Compound & Space group & Case & Theory & Remark & Result & experiment \\
\hline
K2Co2F9 & P3m1 & - & r²SCAN+U & - & V/N 14.3 A^3/atom & - \\
Y6FeTe2 & P-62m & - & GGA-PBEsol & - & maximum local moment m_max 1.07 μ_B; μ_0M_s 0.02 T; abs(P(E_F)) 9 %; energetic preference for ferromagnetism over the lowest-lying alternative ordering 7 meV per magnetic atom & - \\
cobalt oxyhydroxide & Pmn21 & spin polarization neglected & r²SCAN+rVV10 & - & V/N 6.7 A^3/atom & CoO(OH) (P63/mmc): volume 7.77 Å³/atom (diffraction) \\
CaGdIn2 & P4/mmm & - & r²SCAN & - & formation energy -0.58 eV/atom & - \\
CsF3Fe & I4/mcm & - & r²SCAN+U & - & maximum local moment m_max 3.44 μ_B; μ_0M_s 0.00 T; energetic preference for ferromagnetism over the lowest-lying alternative ordering -25 meV per magnetic atom & CsF3Fe (6H hexagonal perovskite, P63/mmc): saturation moment per atom 0.262 μB (4.2 K) \\
AgTe & Pmmn & - & r²SCAN & - & V/N 26.9 A^3/atom & AgTe (Pnma): volume 25.74 Å³/atom (diffraction) \\
ScSi2Y & Amm2 & - & r²SCAN & - & V/N 20.0 A^3/atom & - \\
CuK2SbSe4 & C2 & - & HSE & - & theoretical energy band gap 1.79 eV & - \\
sodium perrhenate & Pnma & - & HSE & - & V/N 17.7 A^3/atom & - \\
NiS8Zr4 & C2/m & - & r²SCAN & - & formation energy -1.67 eV/atom & - \\
NaO6RuW & P21/m & - & r²SCAN+rVV10 & - & maximum local moment m_max 1.33 μ_B; μ_0M_s 0.00 T; energetic preference for ferromagnetism over the lowest-lying alternative ordering -103 meV per magnetic atom & - \\
Cu5O8Tl2 & Immm & - & r²SCAN & - & formation energy -0.64 eV/atom & - \\
MgSnF6 & R-3 & - & HSE & - & theoretical lowest direct bandgap 7.80 eV & - \\
NBBF & R32 & - & HSE & - & theoretical energy band gap 7.51 eV & - \\
Al4DyMo2 & I4/mmm & - & r²SCAN & 4f moments left out & net magnetic moment μ 0.00 μB per atom & - \\
ScMoO3(PO4) & R3 & - & r²SCAN+U & - & net magnetic moment μ 0.00 μB per atom & - \\
orthorhombic barium chloride & - & - & HSE & - & theoretical lowest direct bandgap 6.35 eV & - \\
Nb3Ru4Ti & Im-3m & - & GGA-PBE & - & density ρ 9.68 g/cm^3; atomization energy per atom 6.97 eV/atom; D(E_F) 1.46 per eV per atom & - \\
Nb3Ni2Si & Fd-3m & compare: mixture & GGA-PBE & - & DFT-PBE atomic volume 14.67 A^3/atom; PBE formation energy -0.409 eV/atom & - \\
Ac2CoInO6 & Fm-3m & spin polarization neglected & r²SCAN+U & - & modulus of elasticity in shear 96.8 GPa; E-modulus 247 GPa & - \\
tetragonal La4310 & - & - & r²SCAN & - & theoretical energy band gap 0.00 eV & - \\
Ca2AsN3 & Cmc21 & - & r²SCAN+rVV10 & - & density ρ 3.65 g/cm^3; signed distance to the hull of all other phases (positive above) 37 meV atom⁻¹; atomization energy per atom 4.48 eV/atom & - \\
CsO4OsSr & P4/nmm & - & r²SCAN & - & maximum local moment m_max 1.05 μ_B; μ_0M_s 0.00 T; energetic preference for ferromagnetism over the lowest-lying alternative ordering -164 meV per magnetic atom & - \\
BaNiSb2 & Pmma & - & HSE & - & theoretical energy band gap 0.00 eV & - \\
K2S3Ti & C2/c & spin polarization neglected & GGA-PBE & - & V/N 27.2 A^3/atom & - \\
LiMnTcBr6 & P312 & - & r²SCAN+U+rVV10 & the magnetic order is undecided & maximum local moment m_max 4.54 μ_B; μ_0M_s 0.00 T & - \\
K3NaO2 & R-3m & - & HSE & - & theoretical lowest direct bandgap 3.19 eV; density ρ 2.38 g/cm^3; signed distance to the hull of all other phases (positive above) 28 meV atom⁻¹ & - \\
Cs2CuAlF6 & Fm-3m & - & r²SCAN & - & V/N 15.4 A^3/atom & - \\
CuDyEuS3 & Pnma & - & r²SCAN & 4f moments left out; the magnetic order is undecided & net magnetic moment μ 1.17 μB per atom & - \\
As4Mg5Zn & P3m1 & - & r²SCAN+rVV10 & - & density ρ 3.96 g/cm^3; atomization energy per atom 2.98 eV/atom & - \\
thallium niobate & C2/m & - & HSE & - & theoretical lowest direct bandgap 3.79 eV & - \\
hexagonal diamond silicon & - & - & r²SCAN & - & density ρ 2.31 g/cm^3; signed distance to the hull of all other phases (positive above) 13 meV atom⁻¹; atomization energy per atom 4.65 eV/atom & Si (Fd-3m): cohesive energy 450 kJ/mol (heat of vaporisation); Si (diamond, Fd-3m): density 2.329 g/cm³ (300 K) \\